Computed values

hafnium tin oxide (HfSnO4) (space group I41/a) by DFT-HSE06 -> computed direct band gap 4.87 eV, bandgap calculated with spin–orbit coupling (SOC) 4.86 eV, computed Eg^dir (with SOC) 4.86 eV
Li2TeBr6 (space group P-31m) by DFT-HSE06 -> computed direct band gap 2.89 eV, bandgap calculated with spin–orbit coupling (SOC) 2.51 eV, computed Eg^dir (with SOC) 2.51 eV
Cs2VCl4F2 (space group C2/m) by DFT-HSE06 -> computed direct band gap 3.06 eV
C15H12Cl2N2O3 (space group Cc) by DFT-HSE06 -> computed direct band gap 3.28 eV, bandgap calculated with spin–orbit coupling (SOC) 3.28 eV
antifluorite dipotassium monosulfide by DFT-HSE06 -> computed direct band gap 3.57 eV, bandgap calculated with spin–orbit coupling (SOC) 3.34 eV
CuAgLa2O2S2 (space group P-4m2) by DFT-r2SCAN -> computed direct band gap 1.86 eV
ZnNaAsS3 (space group P21/m) by r2SCAN+rVV10 -> computed direct band gap 1.63 eV
sodium octahydridotriborate (NaB3H8) (space group Pmmn) by DFT-HSE06 -> computed direct band gap 6.21 eV, bandgap calculated with spin–orbit coupling (SOC) 6.12 eV
cobaltous sulfate (CoSO4) (space group I-4) by r2SCAN+U -> computed direct band gap 4.12 eV
iron oxide (Fe5O7) (space group Cm) by DFT-HSE06 -> computed direct band gap 1.34 eV
CoNaIO6 (space group P312) by DFT-HSE06 -> computed direct band gap 2.97 eV, bandgap calculated with spin–orbit coupling (SOC) 2.95 eV
ErDyGeCl2 (space group P3m1) by DFT-HSE06 (remark: 4f levels left out) -> computed direct band gap 0.91 eV
rock-salt praseodymium(III) nitride (space group Fm-3m) by DFT-r2SCAN (remark: 4f levels left out) -> computed direct band gap 0.15 eV; vs expt.: smallest direct gap = 1.03 eV (optical absorption edge)
cadmium beryllium selenide (CdBeSe2) (space group I-42d) by DFT-HSE06 -> computed direct band gap 2.77 eV, bandgap calculated with spin–orbit coupling (SOC) 2.65 eV, computed Eg^dir (with SOC) 2.65 eV
Cs2VI5Cl (space group Cm) by DFT-HSE06 -> computed direct band gap 0.28 eV
Sr3In2P4O16 (space group P21/c) by DFT-HSE06 -> computed direct band gap 5.90 eV, bandgap calculated with spin–orbit coupling (SOC) 5.90 eV